Simulation summary

At the r²SCAN+SOC level, LaPd4Au [Cmmm] (on the lattice of LaPd4Cu) shows an electronic density of states near the Fermi level (within about 0.2 eV) of 0.493 states/eV per atom.
According to MS-B86bl, cubic AgSn₂ [Fm-3m] (+1.6% (111) biaxial strain, out-of-plane dimension fixed) (remark: doubtful) has an electronic density of states near the Fermi level (within about 0.2 eV) of 0.525 states/eV per atom and an average band velocity magnitude at EF of 10.33 10⁵ m/s.
At the optB86b-vdW level, tetragonal Nb₃TiMo₄ [P4/mmm] shows an electronic density of states near the Fermi level (within about 0.2 eV) of 0.933 states/eV per atom.
According to PBEsol, cubic Pt₂CuGa [Fm-3m] has an electronic density of states near the Fermi level (within about 0.2 eV) of 0.469 states/eV per atom, an average band velocity magnitude at EF of 6.282 10⁵ m/s, an isotropically averaged Drude plasma energy of 6.692 eV and a ρ0λ averaged over transport directions of 8.384 10⁻¹⁶ Ω m².
At the PBEsol level, Au3Pt [I4/mmm] shows an electronic density of states near the Fermi level (within about 0.2 eV) of 0.337 states/eV per atom, an average band velocity magnitude at EF of 8.746 10⁵ m/s, an isotropically averaged Drude plasma energy of 6.799 eV, a ħω_p,ab of 6.583 eV, a bare c-axis plasma frequency ωp,c of 7.210 eV and a ρ0λ averaged over transport directions of 10.67 10⁻¹⁶ Ω m².
At the BEEF-vdW level, orthorhombic Zr₃CN₂ [Immm] shows an electronic density of states near the Fermi level (within about 0.2 eV) of 0.296 states/eV per atom.
As measured, unstrained Ni0.5Pt0.5 (alloy, Fm-3m) has an ordered moment of 0.28 μB (for Ni, magnetic diffuse neutron scattering). According to HISS, cubic NiPt [Pm-3m] (in the NiAl lattice) has an electronic density of states near the Fermi level (within about 0.2 eV) of 0.462 states/eV per atom, a degree of spin polarisation around EF of -75.05 % and a maximum spin magnetic moment on a single atom of 1.038 μ_B.
According to TM, hexagonal TiMo₄AlC₂ [P-6m2] has an electronic density of states near the Fermi level (within about 0.2 eV) of 0.616 states/eV per atom.
According to HISS, tetragonal Y₂ZnIn [P4/mmm] (uniaxial [001] strain of +2.4%) has an electronic density of states near the Fermi level (within about 0.2 eV) of 0.520 states/eV per atom, an average band velocity magnitude at EF of 4.931 10⁵ m/s, a strain energy per atom of 3.161 meV per atom and a uniaxial tensile stress (negative in compression) of 1.612 GPa.
At the LDA level, orthorhombic RhPt₂Cu [Pmmm] (in the CoPt₂Cu lattice) shows an electronic density of states near the Fermi level (within about 0.2 eV) of 1.229 states/eV per atom and an average band velocity magnitude at EF of 2.852 10⁵ m/s.
According to SCAN, rhombohedral Ge₂Se₃ [R-3m] has an electronic density of states near the Fermi level (within about 0.2 eV) of 0.435 states/eV per atom.
At the r2SCAN level, trigonal MnTeF [P3m1] (remark: not the ground state) shows an electronic density of states near the Fermi level (within about 0.2 eV) of 0.264 states/eV per atom, an average band velocity magnitude at EF of 7.085 10⁵ m/s, a degree of spin polarisation around EF of 28.70 % and a maximum spin magnetic moment on a single atom of 4.265 μ_B.
According to HSE06, hexagonal Mo₄AlGeC₂ [P-6m2] has an electronic density of states near the Fermi level (within about 0.2 eV) of 0.414 states/eV per atom.
According to vdW-DF2, cubic ScMoFe₄ [F-43m] (remark: doubtful) has an electronic density of states near the Fermi level (within about 0.2 eV) of 1.417 states/eV per atom, a degree of spin polarisation around EF of 26.45 % and a maximum spin magnetic moment on a single atom of 1.889 μ_B.
According to WC, trigonal ordered Sn₀.₅Ge₁.₅C [P3m1] (at 5 GPa) has an electronic density of states near the Fermi level (within about 0.2 eV) of 0.185 states/eV per atom.
At the SOGGA level, orthorhombic InAl₂NAs₂ [Imm2] shows an electronic density of states near the Fermi level (within about 0.2 eV) of 0.016 states/eV per atom.
At the LDA level, orthorhombic Ti₂MoPd₃Ge₃ [Amm2] shows an electronic density of states near the Fermi level (within about 0.2 eV) of 0.747 states/eV per atom.
According to LDA, hexagonal CaZnGe [P6₃/mmc] (in the CaZnSi lattice) has an electronic density of states near the Fermi level (within about 0.2 eV) of 0.194 states/eV per atom.
According to LDA, orthorhombic PtCd₃ [Pmmm] has an electronic density of states near the Fermi level (within about 0.2 eV) of 0.296 states/eV per atom and an average band velocity magnitude at EF of 10.29 10⁵ m/s.
At the r2SCAN level, tetragonal MnFe₂Al₃ [P4/mmm] (at 8 GPa) shows an electronic density of states near the Fermi level (within about 0.2 eV) of 0.789 states/eV per atom, a degree of spin polarisation around EF of -67.17 % and a maximum spin magnetic moment on a single atom of 2.690 μ_B.
At the revTPSS level, ZrTaAlC [P63mc] shows an electronic density of states near the Fermi level (within about 0.2 eV) of 0.323 states/eV per atom.
According to HSE06, cubic LiRh₂Al [Fm-3m] (in the MnRh₂Al lattice) has an electronic density of states near the Fermi level (within about 0.2 eV) of 0.413 states/eV per atom and an average band velocity magnitude at EF of 8.499 10⁵ m/s.
According to HISS+SOC, tetragonal LaZn₃Si [I4mm] (in the LaZn₃Al lattice) has an electronic density of states near the Fermi level (within about 0.2 eV) of 0.242 states/eV per atom.
According to rSCAN, cubic ZrSn₆ [Fm-3m] (remark: doubtful: the k-mesh, or the interpolation on it, may be too coarse) has an electronic density of states near the Fermi level (within about 0.2 eV) of 0.659 states/eV per atom.